Experimentally, Cd3(SeO3)2(SeO4) (P21) has a band gap of 4.39 eV (298 K, UV-vis diffuse reflectance). Within HSE06, Cd3(SeO3)2(SeO4) (P21) is found to have a calculated direct band gap of 5.01 eV.